{"formula": "chalcopyrite CuAlS2", "sg": "I-42d", "case": "Au substituting for Al, 1 in 8", "xc": "MACE-MPA-0 (machine-learned potential)", "substitution energy [eV]": 3.24}
{"formula": "Ba4ZnCuH12", "sg": "Cmmm", "xc": "MACE-MPA-0 (machine-learned potential)", "bulk modulus B0 [GPa]": 40}
{"formula": "SnZr₄Se₁₀", "case": "Sc_Zr defect (site 1 of 2) in a sheet, 12.5% Sc-doped", "xc": "PBEsol", "vacuum work function [eV]": 5.83}
{"formula": "Pd₅MnMg₄(110) surface", "sg": "P4/mmm, #123", "case": "t_film = 6.4 Å", "xc": "HSE06", "remark": "not the ground state; doubtful", "average DOS within approximately ±0.2 eV of the Fermi level [states/eV per atom]": 0.417}
{"formula": "NbTa₂TiC₄(100) surface", "sg": "I4̄m2, #119", "case": "t_film = 8.8 Å", "xc": "r²SCAN+SOC", "average DOS within approximately ±0.2 eV of the Fermi level [states/eV per atom]": 0.270}
{"formula": "Cu₉SbAs₂S₁₂", "sg": "I4̄2m, #121", "case": "P_As defect, 1/4 substitution", "xc": "HSE06", "substitution energy [eV]": -0.67}
{"formula": "Pb2SSe", "sg": "Fmmm", "xc": "PBEsol", "calculated E_gap [eV]": 0.15, "measured": "PbS0.5Se0.5 (alloy, Fm-3m): band gap 0.33 eV (300 K)"}
{"formula": "VMo₃S₆Se₂", "sg": "P6̄m2, #187", "case": "neutral Mo_S defect (site 2 of 3), periodic cell with 36 atoms", "xc": "r²SCAN+rVV10", "mean outward displacement of first-shell atoms from the defect site [angstrom]": -0.099, "greatest distance moved by any host atom [angstrom]": 0.140}
{"formula": "InRhZrMg", "sg": "F4̄3m, #216", "case": "Ta_Zr defect, 1/16 substitution", "xc": "BLYP", "remark": "doubtful: it includes the strain energy of another functional's geometry", "substitution energy [eV]": 1.28}
{"formula": "CuZr₄C₂N", "sg": "R3̄m, #166", "case": "neutral V_C defect, 32-atom cell, chemical potentials of the pure elements", "xc": "PET-OMat-S (machine-learned potential)", "remark": "doubtful: the cells may differ in a second way, such as a distortion that only some of them made, so their differences needn't come from the stated change", "defect formation energy [eV]": 2.26}
{"formula": "Pd₆Ca₂Sb₃(101̄0) surface", "sg": "P6̄2m, #189", "case": "t_film = 6.6 Å", "xc": "optB88-vdW", "calculated E_gap [eV]": 0.00}
{"formula": "AgCuAl3", "sg": "I4mm", "case": "(110) surface, 5.9 Å film", "xc": "r²SCAN+D4", "vacuum work function [eV]": 4.44}
{"formula": "AlCuLu(101̄0) surface", "sg": "P6̄2m, #189", "case": "t_film = 6.0 Å", "xc": "HSE06", "calculated E_gap [eV]": 0.00}
{"formula": "Pb₂Pu", "sg": "I4₁/amd, #141", "xc": "PBEsol", "average DOS within approximately ±0.4 eV of the Fermi level [states/eV per atom]": 2.347, "degree of spin polarisation around EF [%]": 76.49, "highest spin magnetic moment among all atomic sites [Bohr magnetons]": 5.211}
{"formula": "MnCsTe₂", "sg": "P1̄, #2", "case": "Mg_Mn defect, 1/8 substitution", "xc": "r2SCAN", "remark": "doubtful: the moment doesn't fit the electron count, so bands are partly filled on this k-mesh", "net spin magnetic moment per cell [Bohr magnetons]": 3.167, "highest spin magnetic moment among all atomic sites [Bohr magnetons]": 4.067}
{"formula": "Sn2S3Te", "sg": "Pmc21", "case": "sheet, 2 layers", "xc": "rVV10", "remark": "doubtful", "vacuum work function [eV]": 5.80}